Simulation summary

1. gallium(III) sulfide (I41md), -2% uniaxial strain along [001]: mTASK computed smallest direct gap 4.406 eV; vs experiment: unstrained Ga2S3 (monoclinic, Cc): band gap 3.05 eV (single crystal, 300 K, thermoreflectance)